Simulation summary

Q: What does AM05 give for monoclinic ordered Cd0.25Zn0.75WO4 (space group P2) (remark: doubtful: it includes the strain energy of another functional's geometry)?
A: The energy of formation is -2.03 eV per atom.

When SrO2 (I4/mmm) at ambient pressure is measured, the volume is 13.76 Å³/atom (diffraction).
Q: What does r²SCAN give for orthorhombic SrO2 (space group Immm) (at p = 7.5 GPa)?
A: The volume is 14.2 Å³ per atom.

Task: estimate the GGA-PBEsol result for Li2AgAuHfS4 (space group I222) (remark: without LO-TO splitting).
Answer: top optical phonon 388 cm⁻¹

Task: estimate the GGA-PBEsol result for tetragonal Y2CoPtC (space group P4/mmm).
Answer: lowest optical phonon at the zone centre (negative if imaginary) 17.02 cm⁻¹

Q: What does DFT-LDA give for WMoO4 (space group Cmmm)?
A: The density of states within about 0.2 eV of the Fermi level is 0.296 states/eV per atom.

Task: estimate the MACE-MPA-0 (machine-learned potential) result for Ga4NAs2Sb (space group I-42m) (at 0.5 GPa).
Answer: lowest optical phonon at the zone centre (negative if imaginary) 74.17 cm⁻¹

Q: What does r²SCAN give for YAgS2 (space group P3m1)?
A: The hole mass (harmonic mean over directions) is 0.995 m_e.

Task: estimate the MN15 result for tetragonal ordered MgS0.5Se0.5 (space group I-42d).
Answer: calculated smallest direct gap 5.169 eV

Task: estimate the HSE06+D3(BJ) result for monoclinic ordered ScInSe2.5S0.5 (space group Cm).
Answer: volume 24.9 Å³ per atom

Q: What does HSE give for trigonal LiHgBiF6 (space group P3) ([0001] axis strained uniaxially by +1%)?
A: The calculated band gap is 4.72 eV.

Q: What does PBEsol+DMFT give for hexagonal YNiAs (space group P63mc) (using the YPdAs cell parameters)?
A: The largest lasting moment of a d shell in the paramagnet is 0.042 μB, the largest instantaneous moment of a d shell is 0.963 μB and the mass enhancement of the quasiparticles is 1.120.

Q: What does GGA-PBEsol give for rhombohedral Ga4InAl2N7 (space group R3m)?
A: The shear modulus (Hill average) is 149.1 GPa, the Young's modulus (Hill average) is 368.0 GPa, the elastic constant C11 is 468.3 GPa, the elastic constant C12 is 132.9 GPa and the elastic constant C13 is 87.59 GPa.

Task: estimate the GGA-PBEsol result for Si5GeP8 (space group R-3m).
Answer: volume 17.2 Å³ per atom

Q: What does PET-OMAD-S+D3(BJ) (machine-learned potential) give for orthorhombic ordered CsBa0.75Sr0.25As0.5Sb0.5 (space group Fmm2)?
A: The energy of formation is -0.77 eV per atom.

Task: estimate the r²SCAN-L result for La2Ni3Ge (space group P-6m2).
Answer: volume 20.2 Å³ per atom

Task: estimate the r²SCAN result for RbKS5 (space group Cm) (on the lattice of RbKSe5).
Answer: lowest optical phonon at the zone centre (negative if imaginary) 35.83 cm⁻¹, mean electronic relative permittivity 3.722 and long-wavelength refractive index (mean over directions) 1.929

As measured, CdZn3Se4 (alloy, F-43m) has a band gap of 2.46 eV (film, 15 K, photoluminescence).
Task: estimate the HSE result for CdZn3Se4 (space group P-4m2).
Answer: calculated band gap 2.08 eV

Task: estimate the GAM result for rhombohedral Cs4HgP2 (space group R-3m).
Answer: energy of formation -0.15 eV per atom

Q: What does r²SCAN+D3(BJ) give for trigonal PtSSe (space group P3m1) (at p = 4 GPa)?
A: The density of states within about 0.4 eV of the Fermi level is 0.217 states/eV per atom.

Q: What does GGA-PBEsol give for rhombohedral Ge5C3 (space group R3m) (remark: without LO-TO splitting)?
A: The top optical phonon is 712 cm⁻¹.

Task: estimate the CHGNet 0.3.0 (machine-learned potential) result for zinc-blende ZnSe ([110] axis strained uniaxially by +0.75%).
Answer: energy relative to the unstrained cell 0.152 meV/atom and uniaxial stress, positive in tension 0.264 GPa

Task: estimate the LDA (VWN) result for tetragonal ordered Ta0.5Nb2.5Fe (space group I4/mmm).
Answer: density of states within about 0.2 eV of the Fermi level 0.813 states/eV per atom, spin polarisation near the Fermi level 10.92 % and largest spin moment on one atom 0.804 μB

Q: What does LAK give for tetragonal HfTe (space group I41md)?
A: The volume is 24.1 Å³ per atom.

Task: estimate the GGA-PBEsol result for rhombohedral La2Ir3Ga (space group R-3m).
Answer: volume 18.6 Å³ per atom

Q: What does DFT-LDA give for rhombohedral Ba3W2O9 (space group R-3m)?
A: The energy of formation is -3.16 eV per atom.

Q: What does r²SCAN give for orthorhombic BiPO4 (space group Cmcm) (at p = 6 GPa)?
A: The longest distance from O to its first shell of neighbours is 1.540 Å and the change in volume is -5.836 %.

Q: What does BLYP give for Mg3HgTe4 (space group P-43m)?
A: The lowest optical phonon at the zone centre (negative if imaginary) is 36.32 cm⁻¹.

Task: estimate the TM result for PtCu5 (space group P2/m).
Answer: density of states within about 0.4 eV of the Fermi level 0.327 states/eV per atom

Q: What does GGA-PBEsol give for Mg2PbGeAs4 (space group I-4)?
A: The lowest optical phonon at the zone centre (negative if imaginary) is 49.99 cm⁻¹.

Q: What does GGA-PBEsol give for orthorhombic AlO (space group Imm2)?
A: The lowest optical phonon at the zone centre (negative if imaginary) is 162.9 cm⁻¹.

Q: What does GGA-PBEsol give for monoclinic ordered Ba1.5Sr0.5PtI (space group Pm)?
A: The bulk modulus is 31 GPa.

Q: What does HSE12 give for cubic Ba2MnTeO6 (space group Fm-3m) (remark: not the ground state)?
A: The calculated band gap is 3.04 eV.